| Compound | Space group | Case | Method | Remark | Result | lab value |
|---|---|---|---|---|---|---|
| Ti2La2O5Se2 | I4/mmm, No. 139 | - | DFT (r2SCAN) | - | D_calc 5.399 g/cm3; avg. NN distance rNN 2.224 Å; lattice parameter along the a axis 3.929 Å; cell length c 24.36 Å; ⟨dNN⟩ (Ti site, 5-fold coordination) 1.964 Å | - |
| AuCo4Tb | F-43m, No. 216 | - | DFT-PBEsol | - | D_calc 12.11 g/cm3; avg. NN distance rNN 2.561 Å; lattice parameter along the a axis 6.873 Å; ⟨dNN⟩ (Co site, 6-fold coordination) 2.430 Å | - |
| Ag2Rh4HfSi | P4/mmm, No. 123 | - | DFT (r2SCAN) | - | DOS near EF (about ±0.2 eV) 0.519 states/eV per atom; Hill-averaged shear modulus GH 50.43 GPa; Young's modulus (Voigt–Reuss–Hill average) 139.8 GPa; elastic modulus C11 269.8 GPa; elastic modulus C12 145.3 GPa; elastic modulus C13 190.8 GPa | - |
| CsCl-type TiCu | - | - | PET-OMat-S (machine-learned potential) | - | volume per atom 15 Å³/atom | TiCu (P4/mmm): volume 14.08 Å³/atom (diffraction) |
| Pt2HfS2Se4 | P3m1, No. 156 | -1.6% biaxial strain in the (0001) plane | r²SCAN+D3(BJ) | - | volume per atom 22 Å³/atom | - |
| ZnFeMnV | F-43m, No. 216 | - | DFT-PBEsol | doubtful | formation energy -0.1 eV per atom | - |
| AlScY2O6 | R-3, No. 148 | - | LDA+U | - | calculated energy band gap 4.3 eV | - |
| Y2Cd3O6 | R3m, No. 160 | on the lattice of Mg3Y2O6 | GW (G0W0@HSE06) | - | calculated energy band gap 2.4 eV | - |
| PdSe (palladium(II) selenide) | R-3m, No. 166 | - | rVV10 | - | volume per atom 20 Å³/atom | PdSe (P42/mbc): volume 19.50 Å³/atom (153 K, diffraction) |
| NaAu3ZrTe4 | P-42m | - | hybrid DFT (HSE06) | - | calculated direct band gap 1.385 eV; hole eff. mass (directional harmonic avg.) 0.517 m_e | - |
| Zn2SSe | R3m | at 3 GPa | HSE06@PBE | - | calculated energy band gap 2.7 eV | - |
| WCu6Al5 | Cmmm | - | PET-MAD-S 1.6 (machine-learned potential) | - | Hill-averaged shear modulus GH 57.10 GPa; Young's modulus (Voigt–Reuss–Hill average) 149.5 GPa; Poisson's ratio (Hill) 0.309; longitudinal wave speed cL in a polycrystal 5.302 km/s; transverse sound velocity vt of the polycrystalline aggregate 2.787 km/s; Debye temperature (elastic) 392.8 K | - |
| Mg6GeO8 | Fm-3m | -1.6% biaxial strain in the (001) plane | BLYP | - | hole eff. mass (directional harmonic avg.) 1.322 m_e | - |
| RbCs3OCl2 | Immm, No. 71 | - | DFT (LDA) | - | formation energy -1.7 eV per atom | - |
| La2Fe2CoPtB4 | C222 | - | AM05 | - | DOS near EF (about ±0.2 eV) 0.496 states/eV per atom | - |
| NiTa2TiSi4 | Pmm2, No. 25 | - | hybrid DFT (HSE06) | - | K0 163 GPa | - |
| Na2AuAsS4 | Pmn2_1, No. 31 | on the lattice of AgNa2AsS4 | DFT (r2SCAN) | - | avg. NN distance rNN 2.368 Å; ⟨dNN⟩ (Au site, 4-fold coordination) 2.850 Å | - |
| GaAlRu4La4 | C2, No. 5 | +2.4% biaxial strain in the (100) plane, other dimensions held | DFT (r2SCAN) | - | avg. NN distance rNN 2.600 Å; minimum first-shell distance around Ru 2.573 Å; maximum first-shell Ru–neighbour separation r_max 3.296 Å | - |
| PbZn2Au | P4/mmm, No. 123 | on the lattice of AuZn2Ga | DFT-PBEsol | - | DOS near EF (about ±0.2 eV) 0.305 states/eV per atom; mean magnitude of the group velocity on the Fermi surface 10.30 10⁵ m/s | - |
| AlCu4Sc5 | P4/mmm, No. 123 | +4.5% uniaxial strain along [100], other dimensions held | DFT (r2SCAN) | - | DOS near EF (about ±0.2 eV) 0.672 states/eV per atom; energy difference ΔE with respect to the unstrained lattice 13.64 meV per atom; uniaxial stress (+ tensile, − compressive) 5.289 GPa | - |
| La2SbSe | R-3m, No. 166 | - | TM | - | DOS near EF (about ±0.4 eV) 0.437 states/eV per atom | - |
| Li3TaO4 (lithium orthotantalate) | Pmn2_1, No. 31 | - | DFT (r2SCAN) | - | volume per atom 11 Å³/atom | Li3TaO4 (C2/c): volume 9.39 Å³/atom (diffraction) |
| CdScPdNi | F-43m | - | AM05 | - | DOS near EF (about ±0.4 eV) 0.630 states/eV per atom | - |
| Ti3TaC3 | Cmcm | +1.6% biaxial strain in the (010) plane, other dimensions held | mBEEF | - | DOS near EF (about ±0.4 eV) 0.366 states/eV per atom | - |